Simulation summary

Compound & Symmetry & System & Method & Theoretical E$_g$ (direct) [eV] & lab value \\
\hline
monoclinic HfZrS$_4$ & P2$_1$/c, No. 14 & (010)-oriented surface, 6.3 Å film & PBEsol & 2.188 & - \\
rhombohedral InAlSb$_2$ & R3m, No. 160 & (11$\bar{2}$0)-oriented surface, 4.5 Å film & HSE06@PBE & 1.901 & - \\
SnPtSe4 & C2/m & sheet, 2 layers & PBEsol & 0.690 & - \\
orthorhombic plumbous fluoride & - & (010)-oriented surface, 5.8 Å film & PBE0@PBE & 6.462 & bulk PbF2 (CaF2 type, Fm-3m): band gap 5.0 eV (approximate) \\
β-RuP4 & P-1 & (010) surface, 13.2 Å film & PBE0@PBE & 1.690 & bulk RuP4 (h, triclinic, P-1): band gap 0.64 eV (powder, 400 to 550 K, thermal gap, twice the resistivity activation energy, resistivity vs temperature) \\
monoclinic MgZn$_3$O$_4$ & Cm, No. 8 & - & LDA & 1.460 & Mg0.25Zn0.75O (alloy, wurtzite, P63mc): band gap 3.8 eV (film, 300 K, optical absorption) \\
rutile magnesium difluoride & P4$_2$/mnm, No. 136 & (001)-oriented surface, 10.8 Å film & TPSS & 6.344 & bulk MgF2 (P42/mnm): band gap 12.4 eV (reflectance) \\
monoclinic Pb$_2$Be$_2$MgS$_5$ & C2/m, No. 12 & - & HSE06@PBE & 1.872 & - \\
rhombohedral Al$_2$O$_3$ (aluminum(III) oxide) & R$\bar{3}$, No. 148 & (11$\bar{2}$0)-oriented surface, 7.2 Å film & LDA & 3.447 & bulk Al2O3 (α, R-3c): band gap 8.8 eV (direct) \\
stishovite (silicon(IV) oxide) & - & (100)-oriented surface, 4.2 Å film & PBE0@PBE & 7.273 & bulk SiO2 (P42/mnm): optical gap 8.75 eV (single crystal, 290 K, optical absorption threshold) \\
GeSe2 & I-42d & (110) surface, 12.9 Å film & r2SCAN+D3(BJ) & 1.716 & bulk GeSe2 (P21/c): band gap 2.5 eV (crystalline) \\
Zn2SeS & P3m1 & (11-20) surface, 5.8 Å film & PBE0+D3(BJ)-ATM & 4.264 & - \\